* AgIBr6 [Fm-3m]: SevenNet-0 (machine-learned potential) formation energy -0.14 eV/atom
* InAl3Ga3P4Sb3 [Cm, monoclinic], +3% biaxial strain in the (001) plane: DFT-r2SCAN computed band gap 0.55 eV
* PtCdAgZn [P4mm, tetragonal]: AM05 density of states within about 0.2 eV of the Fermi level 0.310 states/eV per atom
* YVS4 [P-1], at 1 GPa: HSE06+D3 lattice constant a 6.461 Å, lattice constant b 6.608 Å, lattice constant c 6.744 Å, density 3.134 g/cm³, mean distance to the nearest neighbour 2.214 Å, shortest distance from V to its first shell of neighbours 2.080 Å
* ordered Zn0.2Hg0.8Se [I-4m2, tetragonal]: PBE0+SOC computed band gap 0.69 eV
* InAl2P2N [P3m1]: PET-OMAD-S (machine-learned potential) elastic constant C44 34.36 GPa, Poisson's ratio (Hill average) 0.304, Vickers hardness (empirical estimate) 6.351 GPa, longitudinal speed of sound in a polycrystal 6.395 km/s, transverse speed of sound in a polycrystal 3.395 km/s, elastic Debye temperature 426.6 K
* KAuH2 [R-3m, rhombohedral]: DFT-PBEsol elastic constant C13 11.09 GPa, elastic constant C33 21.70 GPa, elastic constant C44 4.10 GPa, Poisson's ratio (Hill average) 0.377, longitudinal speed of sound in a polycrystal 1.911 km/s, transverse speed of sound in a polycrystal 0.851 km/s
* Rb2Mg2PSb [P4mm]: DFT-PBEsol elastic constant C13 13.42 GPa, elastic constant C33 32.85 GPa, elastic constant C44 11.51 GPa, Poisson's ratio (Hill average) 0.223, longitudinal speed of sound in a polycrystal 3.638 km/s, transverse speed of sound in a polycrystal 2.173 km/s
* Rb2PdCuCl6 [Fm-3m]: DFT-r2SCAN density 3.912 g/cm³, mean distance to the nearest neighbour 2.644 Å, lattice constant a 9.796 Å, mean distance from Rb to its 12 nearest neighbours 3.463 Å
* NaLaHf2O6 [R3, rhombohedral]: DFT-PBEsol (remark: doubtful) lowest optical phonon at the zone centre (negative if imaginary) 88.31 cm⁻¹
* Ru5Ni [P-6m2, hexagonal], on the lattice of Ru5Pt: HISS+SOC density of states within about 0.2 eV of the Fermi level 0.701 states/eV per atom
* YLu3Zn2In2 [I4mm, tetragonal]: DFT-PBEsol density of states within about 0.4 eV of the Fermi level 0.623 states/eV per atom, shear modulus (Hill average) 37.51 GPa, Young's modulus (Hill average) 95.65 GPa, highest zone-centre vibration of the computed cell 174.5 cm⁻¹, energy of mixing from Y2ZnIn and Lu2ZnIn in the P4/mmm structure 0.851 meV/atom, Poisson's ratio (Hill average) 0.275
* LaHg3Al [I4mm, tetragonal], -0.5% biaxial strain in the (001) plane: DFT-r2SCAN volume 24.0 Å³/atom
* Li2Ta2SeS3 [P3m1, trigonal], +0.75% uniaxial strain along [1-100]: HISS computed smallest direct gap 1.742 eV
* SrIr2As2 [I4/mmm, tetragonal]: DFT (LDA) (remark: doubtful: it includes the strain energy of another functional's geometry) formation energy -0.60 eV/atom
* Ca2Al3Ge [P-6m2, hexagonal]: DFT-PBEsol formation energy -0.31 eV/atom
* Si3O4 [P21/c]: r²SCAN+rVV10 volume 9.5 Å³/atom
* TiNbMoZn [P4mm, tetragonal]: r²SCAN+rVV10 volume 15.9 Å³/atom
* Au3AgNi2 [P4/mmm, tetragonal]: DFT-r2SCAN magnetic moment 0.15 μB/atom
* CaFeOS [P2_1, monoclinic], +2.4% biaxial strain in the (100) plane: DFT-PBEsol highest zone-centre vibration of the computed cell 554.7 cm⁻¹, largest spin moment on one atom 2.816 μB, energy relative to the unstrained cell 7.934 meV/atom, mean in-plane stress, positive in tension 3.127 GPa
* BiGaAlAs3 [C222_1, orthorhombic]: DFT-HSE06 computed band gap 0.00 eV
* Ti4TaV3Mn2 [Amm2, orthorhombic]: DFT-r2SCAN volume 14.5 Å³/atom
* Ga4BiSb3 [I4mm, tetragonal]: HSE06+D3(BJ) (remark: without LO-TO splitting) highest zone-center phonon 199 cm-1
* ordered HgAs1.25P0.75 [P1, triclinic]: DFT-HSE06 bulk modulus 54 GPa
* BaSrGe2O6 [Fm-3m, cubic]: MACE-MPA-0 (machine-learned potential) volume 12.0 Å³/atom
* RbZnP [P6_3/mmc, hexagonal]: WC hole mass (harmonic mean over directions) 0.177 m_e
* Al3BP3Sb [Amm2, orthorhombic]: r²SCAN+D3(BJ) electron effective mass 0.35 m_e
* Gd2O2S [P-3m1], on the lattice of Er2O2S: r²SCAN+SOC largest spin moment on one atom 6.724 μB, largest orbital moment on one atom, in size 0.005 μB [experiment: unstrained Gd2O2S (P-3m1): ordered moment = 6.78 μB (powder, for Gd, 1.8 K, magnetisation plateau above 12 T)]
* Ti3Cu2Zn [P4/mmm, tetragonal]: PET-OMat-S (machine-learned potential) (remark: without LO-TO splitting) highest zone-center phonon 237 cm-1
* Au2SnIn [Fm-3m, cubic]: rMS-RPBEl (remark: doubtful: it includes the strain energy of another functional's geometry) formation energy -0.06 eV/atom
* Cu4SnSb [C2/m], on the lattice of Au4SnSb: DFT-PBEsol mean distance to the nearest neighbour 2.595 Å, mean distance from the Cu site to its 8 nearest neighbours 2.897 Å
* ZnIn3AsS4 [P1, triclinic]: DFT-PBEsol (remark: doubtful) static dielectric constant 11.0